Simulation summary

Sr5MnO7 (P4/mmm, #123) by r2SCAN → density 5.18 g/cm³, energy above competing phases 6 meV/atom, cohesive energy 5.33 eV/atom
Mg3Se5I4 (C2, #5) by HSE06+D3 → volume 31.0 Å³/atom
LiAgO2 (Cmme, #67) by r2SCAN → volume 11.3 Å³/atom
Ba2Cd3Al (Pmc21) by r2SCAN+rVV10 → formation energy -0.33 eV/atom
H2SiO (P21/m, #11) by r2SCAN → volume 13.8 Å³/atom
LiCoPO4 (Pnma, #62) by r2SCAN+U → volume 10.1 Å³/atom; vs expt.: volume 10.17 Å³/atom (298 K, diffraction)
NiFeF6 (C2/m, #12) by r2SCAN+U → volume 12.8 Å³/atom
Mg3TiO4 (P2/c, #13) by r2SCAN → formation energy -2.79 eV/atom
Na2PtH4 (P4/mmm, #123) by HSE06 → theoretical band gap 0.68 eV
CrAsO4 (I41md, #109) by r2SCAN+U → lead of the lowest order, collinear or not, over parallel spins 13 meV per magnetic atom
K4MnMo3O12 (P-1, #2) by r2SCAN+U → volume 17.7 Å³/atom
Sm4MgCu (F-43m, #216) by the free ion's multiplets → free f ion's effective moment at 300 K 1.6 μB
Rb2PbO3 (Cmc21, #36) by PBE → theoretical least direct gap 1.31 eV
RbNa2ScF6 (P63, #173) by HSE06 → theoretical band gap 8.79 eV
KLiYF5 (P21/c, #14) by diffusion Monte Carlo on cohesion (with LDA's fixed nodes) → cohesive energy by diffusion Monte Carlo 5.19 eV per atom
B14Se2S3 (Cm) by r2SCAN+rVV10 → net magnetic moment 0.00 μB/atom
BiCuSe2 (R-3m, #166) by HSE06 → theoretical least direct gap 1.02 eV
CsFeO2 (Immm, #71) by r2SCAN+U → net magnetic moment 0.00 μB/atom
Mn2Fe2PtZn (P4/nmm, #129) by r2SCAN → formation energy -0.22 eV/atom
Ti6PdCu2 (I4/mmm) by r2SCAN → volume 15.5 Å³/atom
YOI (P4/nmm, #129) by r2SCAN → formation energy -3.01 eV/atom
RbNaIrO4 (Cm) by r2SCAN → largest atomic moment 0.29 μB, magnetisation 0.00 T, lead of parallel spins over the best other order -3 meV per magnetic atom
CaPd2 (P63/mmc, #194) by r2SCAN → formation energy -0.69 eV/atom
MgInAlTe4 (I-4, #82) by HSEsol → theoretical least direct gap 1.80 eV, density 4.89 g/cm³